First-principles data

ZrO2 (Pca21) by DD-RSH-CAM => theoretical minimum direct energy gap 6.652 eV; vs experiment: ZrO2 (monoclinic, P21/c): smallest direct gap = 5.3 eV (electron energy loss spectroscopy)